{"compound": "MgInBi", "space_group": "F-43m", "method": "DFT-PBEsol", "lowest optical phonon at the zone centre (negative if imaginary) [cm⁻¹]": 64.34}
{"compound": "cadmium diarsenide", "space_group": "Pna21", "system": "neutral vacant As site (site 2 of 2), supercell of 24 atoms", "method": "r2SCAN+rVV10", "computed gap between filled and empty levels [eV]": 0.000}
{"compound": "SnGeBi4Te8", "system": "sheet", "method": "DFT-PBEsol", "electron affinity [eV]": 4.33}
{"compound": "CrRh2Se4", "space_group": "P-1", "system": "neutral vacant Rh site, supercell of 28 atoms", "method": "DFT-r2SCAN", "density of states within about 0.4 eV of the Fermi level [states/eV per atom]": 0.273, "spin polarisation near the Fermi level [%]": 0.29, "net spin moment of the cell [μB]": 0.355, "largest spin moment on one atom [μB]": 3.165}
{"compound": "TaNbMnB4", "space_group": "Imm2", "system": "(010) face, 6.4 Å thick layer", "method": "DFT-r2SCAN", "computed band gap [eV]": 0.00}
{"compound": "BaPdP", "system": "(11-20) film, approximately 8 Å thick, indexed in the ordered unit cell, with Sr on the outermost Ba sites", "method": "DFT-r2SCAN", "density of states within about 0.2 eV of the Fermi level [states/eV per atom]": 0.682}
{"compound": "CsLaTe2", "space_group": "R3m", "system": "(11-20) face, 7.0 Å thick layer", "method": "DFT-PBEsol", "ionization energy [eV]": 4.01}
{"compound": "RhPt2Ga2", "space_group": "P-3m1", "system": "(10-10) face, 10.7 Å thick layer", "method": "DFT-r2SCAN", "surface energy [J/m2]": 1.98}
{"compound": "GeSiN2O", "space_group": "Cc", "system": "(010) surface, 11.3 Å film", "method": "DFT-HSE06", "ionization energy [eV]": 7.44}
{"compound": "hexagonal LiO", "space_group": "P63/mmc", "system": "Co substituting for Li (site 1 of 2), 1 in 36", "method": "DFT-HSE06", "computed widest gap near the Fermi level [eV]": 2.380, "computed gap between filled and empty levels [eV]": 2.380, "net spin moment of the cell [μB]": 2, "largest spin moment on one atom [μB]": 1.933, "expt.": "undoped LiO (P63/mmc): optical gap 3.0 eV (powder, 295 K, UV/Vis diffuse reflectance)"}
{"compound": "InAlTe3", "space_group": "R3m", "system": "sheet, 2 layers thick", "method": "rVV10", "remark": "doubtful", "work function [eV]": 5.29}
{"compound": "MoRh4", "space_group": "I4/mmm", "method": "DFT-PBEsol", "volume [Å³/atom]": 13.8}
{"compound": "AuCu3In", "space_group": "Imma", "system": "(001) face, 19.1 Å thick layer", "method": "DFT-r2SCAN", "computed band gap [eV]": 0.00}
{"compound": "Cd2SnGeAs4", "space_group": "I-42m", "system": "neutral Cd-on-Sn antisite, 32-atom cell", "method": "HISS", "density of states within about 0.4 eV of the Fermi level [states/eV per atom]": 0.254}
{"compound": "Cu2CdGeS3Te", "space_group": "Cm", "system": "(010) face, 7.9 Å thick layer", "method": "DFT-HSE06", "surface energy [J/m2]": 0.37}
{"compound": "CsNaPH", "space_group": "P3m1", "system": "(11-20) face, 10.2 Å thick layer", "method": "DFT-PBEsol", "ionization energy [eV]": 2.85}
{"compound": "RhNi3", "system": "(100) film, t_film ≈ 8 Å, surface ∥ parent {0001}_hex, Pd replacing the outermost Ni", "method": "DFT-PBEsol", "density of states within about 0.2 eV of the Fermi level [states/eV per atom]": 1.394, "spin polarisation near the Fermi level [%]": -37.98, "largest spin moment on one atom [μB]": 0.908}
{"compound": "MgTiAu4", "space_group": "P4/mmm", "system": "(110) face, 4.8 Å thick layer", "method": "MS1", "density of states within about 0.2 eV of the Fermi level [states/eV per atom]": 0.841}
{"compound": "Ta2TiPt2Se10", "space_group": "Cm", "system": "sheet, 2 layers thick", "method": "r2SCAN+D3(BJ)", "work function [eV]": 5.25}
{"compound": "Nb2Cu", "space_group": "I4/mcm", "system": "(101) face, 5.7 Å thick layer", "method": "r2SCAN+SOC", "remark": "doubtful: it includes the strain energy of another functional's geometry", "surface energy [J/m2]": 2.39}
{"compound": "Sr2AuBi", "space_group": "P4/mmm", "system": "neutral vacant Au site, 32-atom cell, chemical potentials of the pure elements", "method": "DFT-HSE06", "remark": "doubtful: it includes the strain energy of another functional's geometry", "defect formation energy [eV]": 0.69}
{"compound": "CoNiW2P4", "space_group": "P-3m1", "system": "(11-20) face, 8.2 Å thick layer", "method": "DFT-r2SCAN", "mean distance to the nearest neighbour [Å]": 2.247, "distance between the film's outermost nuclei [Å]": 6.960, "shortest distance between two atoms [Å]": 2.105}
{"compound": "WReSSe3", "space_group": "Pmn21", "system": "sheet, 2 layers", "method": "HSE06+D3(BJ)", "remark": "doubtful: the cells may differ in a second way, such as a distortion that only some of them made, so their differences needn't come from the stated change", "work function [eV]": 4.33}
{"compound": "SrAg2GeS4", "space_group": "Pmn21", "method": "r2SCAN+rVV10", "remark": "doubtful: it relaxed to a cell whose proportions differ from the given one's by over 8%", "energy of formation [eV/atom]": -0.89}
{"compound": "FrNaH2", "space_group": "P4/nmm", "system": "(100) face, 18.0 Å thick layer", "method": "r2SCAN+SOC", "electron affinity [eV]": 0.77}
{"compound": "PdSe2", "space_group": "Pa-3", "method": "MACE-MPA-0 (machine-learned potential)", "volume [Å³/atom]": 20.4, "expt.": "PdSe2 (Pbca): volume 21.20 Å³/atom (diffraction)"}
{"compound": "BaIrGa2", "space_group": "R-3m", "method": "PET-OMat-S (machine-learned potential)", "bulk modulus [GPa]": 62}
{"compound": "Sn2Ge5", "space_group": "P-1", "system": "neutral vacant Sn site (next to 3 Ge and 1 Sn), supercell of 28 atoms, under tin-rich conditions", "method": "PET-OMat-S (machine-learned potential)", "defect formation energy [eV]": 1.87}
{"compound": "CaCu12", "space_group": "C2/m", "system": "neutral vacant Cu site (site 2 of 3), supercell of 26 atoms", "method": "SOGGA", "density of states within about 0.4 eV of the Fermi level [states/eV per atom]": 0.315}
{"compound": "Ba2SrS3", "space_group": "P-3m1", "method": "DFT-PBEsol", "lowest optical phonon at the zone centre (negative if imaginary) [cm⁻¹]": 67.13}
{"compound": "HfZr6N7", "space_group": "C2/m", "system": "neutral Hf on the Zr site (site 3 of 3), supercell of 28 atoms", "method": "DFT-PBEsol", "density of states within about 0.4 eV of the Fermi level [states/eV per atom]": 0.307}
{"compound": "BaCu2Sb2Se6", "space_group": "P-1", "system": "(010) surface, 20.4 Å film", "method": "DFT-r2SCAN", "ionization energy [eV]": 5.37}